spherocobaltite (CoCO3)
functional: rVV10
spin moment of Co: 2.48 μB

CoGa2O4 (Imma)
functional: revTPSS
spin moment of Co: 2.48 μB

Heusler Co2TiSn (Fm-3m)
functional: PBE+D3
spin moment of Co: 1.04 μB
spin moment of Ti: 0.01 μB
measured: ordered moment = 1.03 μB (for Co, Moment per Co)

Heusler Co2VGa
functional: vdW-DF2
spin moment of Co: 0.95 μB
spin moment of V: 0.19 μB

CoB (Pnma)
functional: revPBE+D3
spin moment of Co: 0.00 μB

rutile-type CoF2
functional: revTPSS
spin moment of Co: 2.56 μB
measured: ordered moment = 2.57 μB (for Co, at a low temperature)

Co3Al2Si3O12 (Ia-3d)
functional: BLYP
spin moment of Co: 2.55 μB

CoPS3 (C2/m)
functional: AM05
remark: it relaxed far from the starting structure
spin moment of Co: 0.00 μB
measured: ordered moment = 3.5 μB (monoclinic layered, single crystal, for Co, 10 K, single-crystal neutron diffraction)

Zr2Co (I4/mcm)
functional: r2SCAN meta-GGA
spin moment of Co: 0.89 μB

hcp Co (P63/mmc)
functional: r2SCAN+D3
spin moment of Co: 1.88 μB
measured: ordered moment = 1.71 μB (powder, for Co)

Co2Al5 (P63/mmc)
functional: optB86b-vdW
spin moment of Co: 0.00 μB

B2 HfCo (Pm-3m)
functional: r2SCAN meta-GGA
spin moment of Co: 1.43 μB

trirutile CoTa2O6
functional: r2SCAN+D3
spin moment of Co: 2.58 μB

perovskite KCoF3
functional: revTPSS
spin moment of Co: 2.52 μB
measured: ordered moment = 3.33 μB (powder, for Co, neutron diffraction)

CoBr2 (P-3m1)
functional: revTPSS
remark: it relaxed far from the starting structure
spin moment of Co: 2.53 μB
measured: ordered moment = 2.8 μB (for Co, neutron diffraction)

B2 CoAl (Pm-3m)
functional: r2SCAN0
spin moment of Co: 1.67 μB